Simulation summary

We ran HSE on MgNb$_{2}$O$_{6}$ (#141) and found that its volume per atom is 12.7 Å3/atom. As measured, MgNb2O6 (Pbcn) has a volume of 11.31 Å³/atom (diffraction).